Simulation summary

At the hybrid DFT (HSE06) level, Ni5Co6Ir (space group Cmmm, orthorhombic) shows a D(E) averaged from about 0.4 eV below to about 0.4 eV above E_F of 0.409 states/eV per atom, a spin polarization P close to the Fermi level of -45.61 % and a largest local spin magnetic moment μ_spin of 2.180 Bohr magnetons.

At the DFT (r2SCAN) level, VTiGe4 (space group F222, orthorhombic) shows a V/N of 15.1 A^3/atom.

According to hybrid DFT (HSE06), γ-MnS (space group P63mc) (at 4.5 GPa) (remark: not the ground state; doubtful) has a theoretical electronic band gap of 1.22 eV.

At the optPBE-vdW level, GaIn5As2Sb4 (space group Cm, monoclinic) (under biaxial strain of +1% in the (010) plane, other dimensions fixed) shows a strain energy E_s of 1.878 meV per atom and a mean biaxial stress (tension positive) of 0.905 GPa.

According to WC, Ga2BaB2O7 (space group R32, rhombohedral) has a V/N of 16.0 A^3/atom. In the lab, Ga2BaB2O7 (Cmcm) shows a volume of 12.36 Å³/atom (diffraction).

At the TASK level, Y4SiPTeSe (space group Imma) (C2/m order with 50% unlike pairs) shows a D(E) averaged from about 0.4 eV below to about 0.4 eV above E_F of 0.249 states/eV per atom.

According to rSCAN, Cu4Ti3Co (space group P4mm, tetragonal) has a D(E) averaged from about 0.2 eV below to about 0.2 eV above E_F of 0.968 states/eV per atom.

At the DFT (PBEsol) level, LaBiAl2O6 (space group P4/mmm) shows a theoretical minimum direct band gap of 3.230 eV.

At the GW (G0W0@PBEsol) level, PdS2O5 (space group C2/c) (+2.4% biaxial strain in the (010) plane) shows a theoretical minimum direct band gap of 2.602 eV.

At the MACE-MPA-0 (machine-learned potential) level, Ti3MoN4 (space group R-3m) (+1% biaxial strain in the (0001) plane) shows a V/N of 9.8 A^3/atom.

At the DFT (PBEsol) level, Al2Co4FeCr (space group R-3m, rhombohedral) shows a C13 of 111.4 GPa, a C33 of 431.2 GPa, a C44 of 91.94 GPa, a largest local spin magnetic moment μ_spin of 2.725 Bohr magnetons, a Voigt-Reuss-Hill Poisson ratio ν_VRH of 0.288 and a speed of sound (longitudinal, polycrystalline) of 6.983 km/s.

According to hybrid DFT (HSE06), VIr (space group P4/mmm) (on the lattice of VCu) has a C13 of 314.5 GPa, a C33 of 456.4 GPa, a C44 of 115.7 GPa, a Voigt-Reuss-Hill Poisson ratio ν_VRH of 0.405, a speed of sound (longitudinal, polycrystalline) of 5.876 km/s and a transverse elastic wave velocity in the polycrystal of 2.352 km/s.

At the HSE06+D3(BJ) level, HgI2 (space group R-3m, rhombohedral) shows a V/N of 34.3 A^3/atom. Experiment gives HgI2 (P42/nmc) a volume of 39.46 Å³/atom (diffraction).

At the DD-RSH-CAM level, ScSeTe (space group P-1, triclinic) shows a theoretical electronic band gap of 0.84 eV.

According to mBEEF, Mg3P2 (space group C2/m, monoclinic) (ε_biax = -1.6% in the (001) plane) has a V/N of 19.2 A^3/atom. Measurements on unstrained Mg3P2 (Pn-3m) find a volume of 20.75 Å³/atom (diffraction).

At the SevenNet-0 (machine-learned potential) level, Pb5HgS4Se2 (space group P-6m2) shows a lowest optical phonon frequency at Γ (imaginary shown as negative) of 12.43 cm⁻¹.